At the DFT (PBEsol) level, tetragonal Li3UO4 (space group I4/mmm, no. 139) shows a lowest optical phonon at the zone centre (negative if imaginary) of 172.5 cm⁻¹.
At the HSE06 hybrid DFT level, cubic Rb2CsRhF6 (space group Fm-3m, no. 225) shows a lowest optical phonon at the zone centre (negative if imaginary) of -88.08 cm⁻¹.
At the DFT (PBEsol) level, cubic Cu3AsS4 (space group P-43m, no. 215) (biaxially strained by +1% in the (111) plane) shows a lowest optical phonon at the zone centre (negative if imaginary) of 80.07 cm⁻¹.
At the BEEF-vdW level, tetragonal Sc2RuCo (space group P4/mmm, no. 123) shows a lowest optical phonon at the zone centre (negative if imaginary) of 148.7 cm⁻¹.
According to DFT (PBEsol), zinc-blende boron phosphide (space group F-43m, no. 216) ([110]–[001] shear strain: +4.5%) has a lowest optical phonon at the zone centre (negative if imaginary) of 785.9 cm⁻¹.
At the vdW-DF3-opt1 level, trigonal PbCdSnS3 (space group P3m1, no. 156) shows a lowest optical phonon at the zone centre (negative if imaginary) of 54.91 cm⁻¹.
At the MACE-MPA-0 (machine-learned potential) level, monoclinic Cd3Zn3Se2Te4 (space group Cm, no. 8) shows a lowest optical phonon at the zone centre (negative if imaginary) of 26.75 cm⁻¹.
According to r2SCAN meta-GGA, Be3ZnS3Te (space group R3m) has a lowest optical phonon at the zone centre (negative if imaginary) of 113.0 cm⁻¹.
According to PET-OMat-S (machine-learned potential), CuIn4Sb4S (space group R3m) has a lowest optical phonon at the zone centre (negative if imaginary) of -101.0 cm⁻¹.
At the r2SCAN meta-GGA level, Ba2Y2LiAg3 (space group I4mm) (-0.5% uniaxial strain along [001]) shows a lowest optical phonon at the zone centre (negative if imaginary) of 46.25 cm⁻¹.
At the DFT (PBEsol) level, rhombohedral La2AsBi (space group R-3m, no. 166) shows a lowest optical phonon at the zone centre (negative if imaginary) of 91.36 cm⁻¹.
According to DFT (PBEsol), hexagonal Ti4ZnInO2 (space group P-6m2, no. 187) (biaxially strained by +2.4% in the (10-10) plane) has a lowest optical phonon at the zone centre (negative if imaginary) of 68.86 cm⁻¹.
According to HISS, NaIn3P2Te2 (space group P-4m2) (-1% biaxial strain in the (001) plane) has a lowest optical phonon at the zone centre (negative if imaginary) of 28.07 cm⁻¹.
At the PET-OMat-S (machine-learned potential) level, rhombohedral YAlO3 (yttrium orthoaluminate) (space group R-3, no. 148) shows a lowest optical phonon at the zone centre (negative if imaginary) of 184.8 cm⁻¹.
According to DFT (PBEsol), trigonal GaAl2P2As (space group P3m1, no. 156) (external pressure of 1 GPa) has a lowest optical phonon at the zone centre (negative if imaginary) of 65.34 cm⁻¹, a mean lattice thermal conductivity at 300 K of 38.86 W/(m K), a lattice thermal conductivity across the c axis at 300 K of 43.14 W/(m K), a lattice thermal conductivity along the c axis at 300 K of 30.31 W/(m K) and a mean lattice thermal conductivity at 300 K with a single isotope of each element of 39.41 W/(m K).
At the r2SCAN meta-GGA level, trigonal Cd3Hg3S2Se4 (space group P-3m1, no. 164) (constrained to the Cd3Sn3S2Se4 lattice) shows a lowest optical phonon at the zone centre (negative if imaginary) of -101.4 cm⁻¹.
According to optB88-vdW, HgHCl (space group P1) has a lowest optical phonon at the zone centre (negative if imaginary) of 28.64 cm⁻¹.
At the PET-OMAD-S (machine-learned potential) level, tetragonal Pt2Cu5Ni (space group I4/mmm, no. 139) shows a lowest optical phonon at the zone centre (negative if imaginary) of 65.02 cm⁻¹.
At the PET-OMAD-S+D3(BJ) (machine-learned potential) level, orthorhombic GeHfO4 (space group Cmmm, no. 65) shows a lowest optical phonon at the zone centre (negative if imaginary) of 99.73 cm⁻¹.
At the PBEsol+D3(BJ) level, trigonal RbAu3Te2 (space group P-3m1, no. 164) (remark: doubtful: it relaxed to a cell whose proportions differ from the given one's by over 8%) shows a lowest optical phonon at the zone centre (negative if imaginary) of 25.53 cm⁻¹.
According to r2SCAN meta-GGA, BaTlO6I (space group P312) has a lowest optical phonon at the zone centre (negative if imaginary) of 60.68 cm⁻¹.
At the r2SCAN meta-GGA level, Sc4BiSb3Se4 (space group I4mm) shows a lowest optical phonon at the zone centre (negative if imaginary) of 44.72 cm⁻¹.
According to DFT (PBEsol), orthorhombic Cs2Sn2Cl5I (space group Amm2, no. 38) has a lowest optical phonon at the zone centre (negative if imaginary) of 10.89 cm⁻¹.
According to PET-OMat-S (machine-learned potential), Ta3ZrTi2N6 (space group P4/mmm) has a lowest optical phonon at the zone centre (negative if imaginary) of 15.24 cm⁻¹.
According to PET-OMAD-S (machine-learned potential), orthorhombic Ti3ZnB4 (space group Pmmm, no. 47) has a lowest optical phonon at the zone centre (negative if imaginary) of 172.4 cm⁻¹.
At the r2SCAN+D3(BJ)-ATM level, rock-salt strontium oxide (space group Fm-3m, no. 225) (biaxially strained by +0.8% in the (001) plane) shows a lowest optical phonon at the zone centre (negative if imaginary) of 202.2 cm⁻¹, a mean electronic relative permittivity of 3.515, a long-wavelength refractive index (mean over directions) of 1.875 and a birefringence (extraordinary less ordinary index) of 0.002. When unstrained SrO (Fm-3m) is measured, the electronic permittivity is 3.5. When unstrained SrO (rock-salt, Fm-3m) is measured, the refractive index is 1.87 (at 589 nm).
At the r2SCAN meta-GGA level, rhombohedral MgCd2WO6 (space group R3, no. 146) shows a lowest optical phonon at the zone centre (negative if imaginary) of 43.96 cm⁻¹, a mean electronic relative permittivity of 4.904, a long-wavelength refractive index (mean over directions) of 2.215 and a birefringence (extraordinary less ordinary index) of -0.038.
According to PET-MAD-S 1.6 (machine-learned potential), orthorhombic Al2Ga3BP6 (space group Pmm2, no. 25) has a lowest optical phonon at the zone centre (negative if imaginary) of 76.63 cm⁻¹.
At the HSE06 hybrid DFT level, monoclinic Sr3CaSe8 (space group P2, no. 3) shows a lowest optical phonon at the zone centre (negative if imaginary) of 52.46 cm⁻¹.
At the PET-OMat-S (machine-learned potential) level, hexagonal CaAuSb (space group P6_3mc, no. 186) shows a lowest optical phonon at the zone centre (negative if imaginary) of 41.23 cm⁻¹.
At the DFT (PBEsol) level, Ga4InAl2N7 (space group R3m) shows a lowest optical phonon at the zone centre (negative if imaginary) of 74.32 cm⁻¹, a mean electronic relative permittivity of 7.500, a lattice thermal conductivity along the c axis at 300 K of 6.726 W/(m K) and a long-wavelength refractive index (mean over directions) of 2.739.
At the MACE-MPA-0 (machine-learned potential) level, Ir2CuZn (space group P4mm) (-0.75% uniaxial strain along [100]) shows a lowest optical phonon at the zone centre (negative if imaginary) of 105.2 cm⁻¹.